DFT results

| formula | symmetry | system | method | remark | result | experiment |
|---|---|---|---|---|---|---|
| ordered ZnTe0.25Se0.75 | No. 215 | 2 GPa | DFT-PBE | - | volume 24.2 Å³/atom | - |
| Ta2NiS5 | No. 63 | ε_biax = +0.5% in the (010) plane | PBE+D3(BJ) | - | calculated band gap 0.00 eV | unstrained Ta2NiS5 (Cmcm): band gap = 0.3 eV (single crystal, 15 K, electronic Raman scattering) |
| TaSnS4 | No. 187 | - | DFT (LDA) | doubtful: it includes the strain energy of another functional's geometry | formation energy -0.68 eV/atom | - |
| ZrCoBi | No. 216 | ε_biax = +4.5% in the (110) plane | CHGNet 0.3.0 (machine-learned potential) | - | energy relative to the unstrained cell 14.91 meV/atom; mean in-plane stress, positive in tension 2.373 GPa | - |
| TiPt2Se4Te2 | No. 12 | - | rSCAN | doubtful: it includes the strain energy of another functional's geometry | formation energy -0.58 eV/atom | - |
| Sr2RuSnO6 | No. 87 | +2.4% [100] uniaxial strain, lateral dimensions fixed | vdW-DF-C09 | not the ground state | density of states within about 0.2 eV of the Fermi level 0.403 states/eV per atom; spin polarisation near the Fermi level -98.39 %; largest spin moment on one atom 1.357 μB | - |
| CsAgPb2Br6 | P4/mmm | - | DFT-PBEsol | - | calculated smallest direct gap 1.372 eV | - |
| LiAg7 | Fm-3m | +1.5% shear strain between [001] and [110] | PBE+rVV10L | - | energy relative to the unstrained cell 0.562 meV/atom; shear stress 0.741 GPa | - |